First-principles data

## Zr2CSe [R-3m]
PBEsol results
formation energy from the elements: -1.25 eV/atom

## CdPtSb3 [I4mm], nanosheet, thickness of 2 layers
PBE results
remark: doubtful
E_vac − E_F: 4.38 eV

## NiCoGeSi [Pmc21]
SevenNet-l3i5 (machine-learned potential) results
remark: without LO-TO splitting
maximum zone-center phonon frequency (no LO-TO splitting): 379 cm-1

## Zn2CdS3 [R3], neutral cadmium vacancy defect (site 1 of 2), 24-atom simulation cell, with respect to the elemental phases
PBE results
defect formation energy: 3.76 eV

## La2BC3 [Amm2]
PBEsol results
formation energy from the elements: 0.01 eV/atom

## copper monoxide (CuO) [P42/mmc], (101) surface plane, 10.1 Å slab
PBE results
density of states N(E) averaged over approximately E_F ± 0.2 eV: 0.580 states/eV per atom

## Ag3In, (111) film, about 10 Å thick
PBE results
E_vac − E_F: 4.35 eV

## RuCoGeSi [P21], (100) surface, 13.9 Å film
r2SCAN results
remark: doubtful
E_vac − E_F: 4.36 eV

## arsenious sulfide (As2S3) [Pnma]
PET-MAD-S 1.6+D3(BJ) (machine-learned potential) results
V/N: 22.3 Å³/atom
lab value: As2S3 (P21/c): volume 23.14 Å³/atom (diffraction)

## IrRu, (110)-cut slab, parent-cubic {100} orientation, thickness of about 8 Å, with replacement of the outermost iridium by silver
LDA results
theoretical energy band gap: 0.00 eV

## V2WMoO8 [P1]
LDA results
density of states N(E) averaged over approximately E_F ± 0.4 eV: 0.452 states/eV per atom

## Mg3STe2 [P-3m1], (11-20) surface plane, 4.0 Å slab
HSE06 results
ionization energy: 5.59 eV

## ordered InP0.25As0.75 [R3m], neutral arsenic vacancy defect (site 3 of 3), 32-atom simulation cell, with respect to the elemental phases
AM05 results
remark: doubtful: it includes the strain energy of another functional's geometry
defect formation energy: 2.42 eV

## cubic caesium lead chloride
PBE+D3(BJ) results
formation energy from the elements: -1.65 eV/atom

## CuTi [P4/mmm], (110) surface plane, 3.7 Å slab
PBEsol results
remark: doubtful: it includes the strain energy of another functional's geometry
surface energy per unit area: 1.90 J/m²

## ordered Ge0.375Si0.625 [P1], substitutional phosphorus impurity at the silicon site (site 5 of 5), 1 of 20 replaced
PBEsol results
substitution energy: 0.20 eV

## Ge2Sb2Se5 [P-3m1], nanosheet, thickness of 2 layers
rev-vdW-DF2 results
electron affinity: 4.88 eV

## GaIn3P2As2 [P-4m2], substitutional germanium impurity at the gallium site, 1 of 4 replaced
PBE results
lattice parameter along the a axis: 4.226 Å
unit-cell parameter c: 11.92 Å
average distance from the impurity site to the 4 nearest atoms: 2.556 Å
ΔV/V (per-atom volumes): 0.871 %

## TaSiC2 [P3m1], (11-20) surface plane, 6.4 Å slab
PET-OMat-S (machine-learned potential) results
surface energy per unit area: 1.81 J/m²

## Nb2LiKO6 [R3]
r2SCAN results
V/N: 12.6 Å³/atom

## tungsten diphosphide (WP2) [C2/m], (100) surface plane, 7.4 Å slab
rev-vdW-DF2 results
density of states N(E) averaged over approximately E_F ± 0.2 eV: 0.557 states/eV per atom

## Al6ZnSiN8 [Pm], neutral native aluminum interstitial, 32-atom simulation cell, with respect to the elemental phases
LDA results
remark: doubtful: it includes the strain energy of another functional's geometry
defect formation energy: 6.37 eV

## YMnSi [P4/nmm], (100) surface, 3.9 Å film
PBEsol results
largest atomic spin magnetic moment: 1.952 μ_B

## FeNi [R-3m], neutral iron vacancy defect, simulation box of 32 atoms
PBEsol results
density of states N(E) averaged over approximately E_F ± 0.4 eV: 1.128 states/eV per atom
spin polarization near the Fermi level: -42.73 %
cell spin magnetic moment: 47.98 μ_B
largest atomic spin magnetic moment: 2.493 μ_B